First-principles data

crystal	symmetry	case	theory	remark	result	observed
Li₅SbO₅	C2/m, monoclinic	-1.5% uniaxial strain along [001]	PBEsol	without LO-TO splitting	top optical phonon 696 cm-1	-
Cd2HgSTe2	P3m1	-	PBEsol	-	bulk modulus 46 GPa	-
In₃AlP₂As₂	R3m, rhombohedral	-	SevenNet-l3i5 (machine-learned potential)	-	energy of formation -0.3 eV/atom	-
Rb₂PbZnBr₆	P4/mmm, tetragonal	at 1.5 GPa	PBE	-	volume 35 Å³/atom	-
FePtNi₆	Cmcm, orthorhombic	+0.75% biaxial strain in the (010) plane	PET-OMat-S (machine-learned potential)	-	energy relative to the unstrained cell 1.465 meV/atom; mean in-plane stress, positive in tension 2.688 GPa	-
rock-salt ScSb	Fm-3m	-	PBE	-	density of states within about 0.2 eV of the Fermi level 0.181 states/eV per atom; mean Fermi velocity 6.581 10⁵ m/s	-
ZrSnHf₂Si₄O₁₆	Immm, orthorhombic	-3.6% biaxial strain in the (001) plane, other dimensions held	r²SCAN+D3(BJ)-ATM	-	mean electron mass 0.80 m_e	-
W₄Se₇Te	P3m1, trigonal	+2% biaxial strain in the (0001) plane	GFN1-xTB (tight binding)	-	mean electron mass 0.71 m_e	-
D03 Cu₃Al	-	on the lattice of Ni3Al	WC	-	density of states within about 0.2 eV of the Fermi level 0.257 states/eV per atom; mean Fermi velocity 11.93 10⁵ m/s	-
Co₇FeNi₈	Fmmm, orthorhombic	-	LDA	doubtful: it includes the strain energy of another functional's geometry	energy of formation 0.1 eV/atom	-
ZrTi₂Nb₂N₅	R3m, rhombohedral	-1.2% uniaxial strain along [0001]	r²SCAN	-	mean transverse strain 0.436 %	-
Ga₂AlBAs₄	Pm, monoclinic	at 3 GPa	HSE06@PBE	-	computed band gap 1.2 eV	-
CdZnS₂	P-4m2, tetragonal	-4.5% uniaxial strain along [100], other dimensions held	MACE-MPA-0 (machine-learned potential)	-	energy relative to the unstrained cell 15.20 meV/atom; uniaxial stress, positive in tension -4.862 GPa	-
FeNiP₂Br₂	Pm, monoclinic	-	r²SCAN	doubtful: it relaxed to a cell whose proportions differ from the given one's by over 8%	density of states within about 0.2 eV of the Fermi level 0.520 states/eV per atom	-
Li₄Cd₂SnGeS₈	Pm, monoclinic	at 0.5 GPa	r²SCAN	-	volume 22 Å³/atom	-
Fe₄CoNi	Amm2, orthorhombic	+2.25% shear strain between [010] and [100]	PBE	-	computed band gap 0.0 eV	-
LuGaYN₃	Imm2, orthorhombic	-	PBE	-	mean electron mass 0.34 m_e	-
NaHZnSiO₄	P2₁2₁2₁, orthorhombic	+2.25% biaxial strain in the (100) plane	PBEsol	doubtful	hole mass (harmonic mean over directions) 2.687 m_e	-
CdZnTe₂	R3m, rhombohedral	+1% biaxial strain in the (0001) plane	LDA	-	lowest optical phonon at the zone centre (negative if imaginary) 34.87 cm⁻¹	-
PbBe₂Ge₂	P4/nmm, tetragonal	+4.5% uniaxial strain along [100], other dimensions held	PBEsol	doubtful: the k-mesh, or the interpolation on it, may be too coarse	density of states within about 0.2 eV of the Fermi level 0.255 states/eV per atom	-
AgRu₃	Pm-3m, cubic	-	PBEsol	-	elastic constant C12 203.1 GPa; elastic constant C44 144.0 GPa; largest spin moment on one atom 0.480 μB; Poisson's ratio (Hill average) 0.302; longitudinal speed of sound in a polycrystal 5.928 km/s; transverse speed of sound in a polycrystal 3.155 km/s	-
lead metaantimonate (PbSb₂O₆)	P-31m, trigonal	at 4.5 GPa	PBEsol	-	computed band gap 1.9 eV	PbSb2O6 (P-31m) at ambient pressure: band gap = 3.54 eV (powder, UV-vis diffuse reflectance)
spinel nickel chromite	Fd-3m, cubic	+3% biaxial strain in the (001) plane	r²SCAN	-	computed band gap 0.0 eV	unstrained NiCr2O4 (spinel, Fd-3m): optical gap = 1.8 eV (ceramic, 298 K, UV-Vis absorption)
WNbAl₁₀	P312, trigonal	-1% uniaxial strain along [0001]	PBEsol	-	volume 16 Å³/atom	-